C10H8MnN6O4S2 (P-1): theory against experiment

Volume
- calculated, r2SCAN+rVV10: 11.2 Å³/atom
- expt.: 11.80 Å³/atom (293 K, diffraction)